Simulation summary

Compound, Space group, System, Theory, Remark, Result, observed
Y4SiSb2, I-42d, -, r²SCAN, -, magnetic ordering (Curie) temperature 240 K; T_ord (mean field) 336 K; Curie–Weiss θ 336 K, -
Cc Ga2S3(010) on R-3m AgScO2(11-20), -, -, r2SCAN+rVV10, -, interfacial work of separation 0.68 J/m^2; interface dipole (ID) 2.72 eV, -
AlIr2Sr2, No. 71, -, r²SCAN, -, principal component of the electric field gradient at the iridium site -31.0 ×10²¹ V/m²; electric field gradient asymmetry η at the iridium nucleus 0.27, -
B2Fe8YZr, No. 191, -, r2SCAN with spin–orbit coupling, -, Y orbital moment for magnetization along the c axis -0.005 μB; Zr orbital moment for magnetization along the c axis -0.021 μB; orbital moment μ_L of Y for spins parallel to the a axis -0.005 μB; orbital moment μ_L of Zr for spins parallel to the a axis -0.030 μB, -
diamond cubic Si, Fd-3m, interstitial Mo, HSE, -, (+/0) charge transition level above the VBM 0.36 eV; (+/0) charge transition level below the CBM 0.78 eV, "Si (Fd-3m): defect level above the valence band 0.28 eV (for Mo, donor, interstitial), defect level above the valence band 0.28 eV (for Mo, donor, interstitial, activation energy)"
AgAuPd2, No. 74, 197Au Mössbauer spectrum, r²SCAN, -, nuclear quadrupole splitting of Au 0.63 mm/s; principal component of the electric field gradient at the gold site 5.93 ×10²¹ V/m²; electric field gradient asymmetry η at the gold nucleus 0.23, -
Fm-3m K2Te(111) on Fm-3m PbS(100), -, -, r2SCAN+rVV10 with HSE06 band edges, this method missed its lab check, conduction band step from PbS to K2Te 1.67 eV, -
Au2Ga3, P-3m1, -, r²SCAN, -, principal component of the electric field gradient at the gold site 12.9 ×10²¹ V/m²; electric field gradient asymmetry η at the gold nucleus 0.00; modulus of the gold nuclear quadrupole coupling e²Qq/h 171 MHz; highest NQR transition frequency for Au 85.5 MHz, -
AuNiPSr, No. 129, 197Au Mössbauer spectrum, r²SCAN, -, nuclear quadrupole splitting of Au 4.06 mm/s; principal component of the electric field gradient at the gold site 38.3 ×10²¹ V/m²; electric field gradient asymmetry η at the gold nucleus 0.00, -
HfMnZn17, R3m, -, r2SCAN with spin–orbit coupling, -, Mn orbital moment for magnetization along the c axis 0.006 μB; orbital moment μ_L of Hf for spins parallel to the a axis -0.008 μB; orbital moment μ_L of Mn for spins parallel to the a axis 0.011 μB, -
AlBr6Cu2, No. 72, -, HSE, -, max abs(m) in Cu atomic spheres 0.52 μB, -
MoPtRhRu, No. 47, -, r²SCAN, -, principal component of the electric field gradient at the molybdenum site 0.61 ×10²¹ V/m²; electric field gradient asymmetry η at the molybdenum nucleus 0.31; modulus of the molybdenum nuclear quadrupole coupling e²Qq/h 0.325 MHz; highest NQR transition frequency for Mo 0.096 MHz; principal component of the electric field gradient at the ruthenium site -1.37 ×10²¹ V/m²; electric field gradient asymmetry η at the ruthenium nucleus 0.37, -
BiCs3F7, No. 8, -, r2SCAN shifted to the HSE06 gap, -, long-wavelength birefringence 0.057; optical birefringence at 589 nm 0.032; direct optical absorption onset E_onset at 1 μm⁻¹ 1.48 eV, -
O10Sc2Se3, No. 14, absolute temperature 300 K, r²SCAN, -, phononic part of the thermal conductivity for heat flow along the crystallographic a axis 1.1 W/(m K), -
Ba6PSn2, No. 14, -, r²SCAN, -, electron effective mass m* 1.40 m0, -
As4Cd2SiSn, No. 121, electrons, HSE06 with spin–orbit coupling, -, "S (600 K, doping 1e+18 cm⁻³) -137 uV/K; S (600 K, doping 1e+19 cm⁻³) -159 uV/K; S (600 K, doping 1e+20 cm⁻³) -92 uV/K", -
AuMo4V5, No. 123, -, r²SCAN, -, principal component of the electric field gradient at the gold site -17.6 ×10²¹ V/m²; electric field gradient asymmetry η at the gold nucleus 0.00; modulus of the gold nuclear quadrupole coupling e²Qq/h 233 MHz; highest NQR transition frequency for Au 117 MHz, -
glassy Ge50S31Sb19, -, -, r2SCAN with HSE06's shift, "a learned potential made the glass; this method failed a lab check: Tauc gap, between like materials", calculated Tauc optical gap 0.455 eV, -
Ba3O8Si2Sr, No. 164, electrons, HSE06 with spin–orbit coupling, -, maximum PF/τ at 300 K 12 ×10¹⁰ W/(m K² s); maximum PF/τ at 600 K 33 ×10¹⁰ W/(m K² s); maximum PF/τ at 900 K 54 ×10¹⁰ W/(m K² s), -
I-42d SiO2(100) on Pnnm InS(010), -, -, r2SCAN+rVV10, -, interfacial work of separation 0.81 J/m^2; interface dipole (ID) -0.69 eV, -
glassy Zr0.1818Al0.1818O0.6364, -, Ag_i center, HSE, this method failed its lab check; a learned potential made the glass, standard deviation of the (+3/+2) charge transition level above the VBM across sites 0.49 eV; standard deviation of the (+3/+1) charge transition level above the VBM across sites 0.20 eV, -
Co5PtSc6, No. 65, -, r²SCAN, -, principal component of the electric field gradient at the platinum site 1.71 ×10²¹ V/m²; electric field gradient asymmetry η at the platinum nucleus 0.98, -
Au2CaSi, No. 63, -, r²SCAN, -, principal component of the electric field gradient at the gold site -17.2 ×10²¹ V/m²; electric field gradient asymmetry η at the gold nucleus 0.09, -
α-cristobalite O2Si, No. 92, -, r²SCAN, -, ρ(300 K) 2.28 g/cm3; B_static 14 GPa; bulk modulus at 0 K 15 GPa; bulk modulus at 300 K 15 GPa; heat capacity at constant pressure (T = 300 K) 44.4 J/(mol K); specific heat (300 K) 0.740 J/(g K), "density 2.26 g/cm³ (cristobalite, X-ray density, phase in fly ash sintered at 1200 C, X-ray diffraction), bulk modulus 11.5 GPa (single crystal, X-ray diffraction under pressure), heat capacity 45 J/(mol K) (low cristobalite, 298 K)"